Computed values

* AlGaCu2O4 (No. 164): HSE computed band gap 2.87 eV; vs measured: CuAl0.5Ga0.5O2 (alloy, R-3m): band gap 2.84 eV (optical absorption)
* CuPb2CdO4 (No. 99), at 1 GPa: rev-vdW-DF2 average volume per atom 16.6 Å³/atom
* MoW2NbSe8 (No. 44), at 3 GPa: PBE+D3(BJ) (remark: doubtful) electronic density of states near the Fermi level (within about 0.4 eV) 0.274 states/eV per atom
* Sn6Fe2MnLu3 (No. 65): GGA-PBE heat of formation -0.29 eV per atom
* WN (P63mc): DFT-LDA (remark: doubtful: it includes the strain energy of another functional's geometry) heat of formation -0.66 eV per atom; vs measured: WN (phase not stated): formation enthalpy -24 kJ/mol
* Ga3Cr2LiO8 (No. 160): PBE+U largest atomic spin magnetic moment 2.970 μB
* ZrSi2C2Sn (P3m1): PET-OMat-S (machine-learned potential) (remark: doubtful: it includes the strain energy of another functional's geometry) heat of formation 0.06 eV per atom
* Mo2SeTe3 (P3m1), +2.4% biaxial strain in the (0001) plane, other dimensions held: HSE06@PBE computed Eg (direct) 1.157 eV
* 1T-SnSe2 (P-3m1): HSE03 computed Eg (direct) 1.365 eV; vs measured: smallest direct gap 1.62 eV (optical measurement)
* CoRuSi2Ge2 (R-3m), on the lattice of CoNiSi2Ge2: GGA-PBEsol average nearest-neighbor distance 2.297 Å, ⟨dNN⟩ (Ru site, 8-fold coordination) 2.445 Å
* TiHfS4 (No. 10), +2.25% shear strain between [010] and [001]: PBE+D3(BJ) (remark: without LO-TO splitting) maximum zone-center phonon frequency (no LO-TO splitting) 348 1/cm
* SnMg2Br6, sheet, +1.5% biaxial strain in its plane: GGA-PBE computed Eg (direct) 3.178 eV
* Al4CuRu (No. 129), +2% biaxial strain in the (001) plane, other dimensions held: GGA-PBE electronic density of states near the Fermi level (within about 0.4 eV) 0.440 states/eV per atom, total energy per atom referenced to zero strain 9.467 meV atom⁻¹, average in-plane normal stress (+ tensile, − compressive) 4.431 GPa
* Mn5FeSn2 (Amm2): GGA-PBEsol average volume per atom 13.2 Å³/atom
* SnGe2SiO8 (C2/m): MACE-MPA-0 (machine-learned potential) Hill shear modulus 129.8 GPa, Young's modulus (Voigt–Reuss–Hill average) 323.5 GPa
* Ruddlesden-Popper TiSr2O4, +2% uniaxial strain along [100], other dimensions held: r²SCAN computed Eg (direct) 2.580 eV
* ScGe2InTe5 (No. 156): r²SCAN (remark: doubtful) electronic density of states near the Fermi level (within about 0.2 eV) 0.131 states/eV per atom
* AlFeLa2O6 (No. 87): GGA-PBEsol (remark: doubtful) electronic density of states near the Fermi level (within about 0.2 eV) 0.500 states/eV per atom, spin polarization near EF -100 %, largest atomic spin magnetic moment 0.879 μB
* Ti2SrBaO6 (No. 8), +4.5% biaxial strain in the (001) plane: r²SCAN static k value 32.5; vs measured: unstrained Ba0.5Sr0.5TiO3 (alloy, Pm-3m): static permittivity 1077 (RLC bridge at 1 kHz)
* Ti2TaNbW4 (P2/m): GGA-PBEsol a-axis lattice constant 2.770 Å, cell length b 8.971 Å, c-axis lattice parameter 5.254 Å, calculated density 14.26 g/cm^3, average nearest-neighbor distance 2.731 Å, β (conventional cell) 99.87 deg
* AlVSr2O5 (No. 46): PBE+U magnetization M 0.00 μ_B/atom
* rutile SnO2 (No. 136), at 4 GPa: GGA-PBEsol (remark: doubtful) computed Eg (direct) 1.085 eV; vs measured: SnO2 (P42/mnm) at ambient pressure: band gap 3.6 eV (bulk)
* rocksalt LaTe (No. 225): GGA-PBEsol electronic density of states near the Fermi level (within about 0.2 eV) 0.648 states/eV per atom, average vF 6.944 10⁵ m/s, intraband plasma frequency ωp (isotropic average) 5.148 eV, (ρλ)_avg over directions 13.56 10⁻¹⁶ Ω m²
* ZnSe (No. 129), +3% biaxial strain in the (001) plane: revPBE+D3(BJ) computed band gap 0.84 eV; vs measured: unstrained ZnSe (F-43m): band gap 2.82 eV
* InSc3N4 (No. 221): GGA-PBEsol heat of formation -1.49 eV per atom
* MgNa2Se2 (No. 72): LAK average electron effective mass 0.25 m₀
* Hg2SeTe (No. 160), on the lattice of Cd2SeTe: B3LYP (remark: doubtful: the k-mesh, or the interpolation on it, may be too coarse) computed band gap 0.35 eV
* CrCuCs4F8 (No. 140): r²SCAN magnetization M 0.33 μ_B/atom
* InZn3 (No. 221): PET-OMat-S (machine-learned potential) average volume per atom 18.1 Å³/atom
* GeTi2SnO6 (P4/mmm): mBJ computed band gap 1.76 eV
* paraelectric NbLiO3, +3% biaxial strain in the (0001) plane: r²SCAN computed Eg (direct) 2.949 eV; vs measured: unstrained NbLiO3 (R3c): smallest direct gap 4.12 eV (optical absorption)
* AlTi3 (No. 194): r²SCAN (remark: without LO-TO splitting) maximum zone-center phonon frequency (no LO-TO splitting) 323 1/cm